| compound | space group | system | method | remark | result | expt. |
|---|---|---|---|---|---|---|
| GeP$_2$Sn | I-42d, #122 | - | LDA | without LO-TO splitting | highest-frequency Γ mode without LO–TO splitting 347 cm-1 | - |
| C$_4$HfTaW$_2$ | Cmmm, #65 | lattice parameters set to HfTaNb$_2$C$_4$ values | LDA | - | calculated band gap 0.00 eV | - |
| YScGa2 | Amm2 | - | SevenNet-0 (machine-learned potential) | - | G$_{Hill}$ 15.84 GPa; Young's modulus (Voigt–Reuss–Hill average) 44.02 GPa; Poisson's ratio (Hill) 0.390; longitudinal wave velocity of the polycrystalline aggregate 4.144 km s⁻¹; polycrystalline shear wave velocity 1.760 km s⁻¹; Debye temperature from elastic constants 210.8 K | - |
| NSnTi$_2$ | R-3m, #166 | - | rVV10 | - | mean atomic volume 15.2 A^3/atom | - |
| Na3SH | Pm-3m | - | LDA | without LO-TO splitting | highest-frequency Γ mode without LO–TO splitting 975 cm-1 | - |
| Ag$_3$Ga$_2$InS$_6$ | C2/m, #12 | - | TASK | doubtful | reciprocal of the direction-averaged inverse hole effective mass 0.619 m0 | - |
| LaCu3B | Pm-3m, No. 221 | - | PBEsol | - | B$_0$ 118 GPa | - |
| BiK$_2$NbO$_6$ | Fm-3m, #225 | - | LDA | doubtful: it includes the strain energy of another functional's geometry | E$_f$ -2.18 eV per atom | - |
| Cs$_2$Li$_2$SeTe | P4mm, #99 | - | r2SCAN | - | mean atomic volume 32.3 A^3/atom | - |
| Ba$_2$LaO$_6$Ru | R-3, #148 | - | r2SCAN | not the ground state | mean atomic volume 15.7 A^3/atom | Ba2LaO6Ru (P-1): volume = 15.59 Å³/atom (diffraction) |
| BaAgAsO4 | Cmcm | - | LDA | - | reciprocal of the direction-averaged inverse hole effective mass 1.581 m0 | - |
| alpha-AlLiO$_2$ | - | - | HSE06@PBE | - | calculated direct band gap 8.416 eV | - |
| O$_2$Si | Cc, #9 | (010)-plane biaxial strain: -0.8% | PBEsol | - | strain energy E$_s$ 0.430 meV/atom; direction-averaged in-plane stress σ$_{ip}$ (positive for tension) -0.556 GPa | - |
| Hg$_3$STe$_2$ | Cmc2$_1$, #36 | - | LDA | - | E$_f$ -0.19 eV per atom | - |
| RbKAu2C4 | P-4m2 | - | optB88-vdW | - | E$_f$ 0.09 eV per atom | - |
| AsBaO$_6$Sb | P312, #149 | - | DD-PBE0 | - | calculated direct band gap 6.369 eV | - |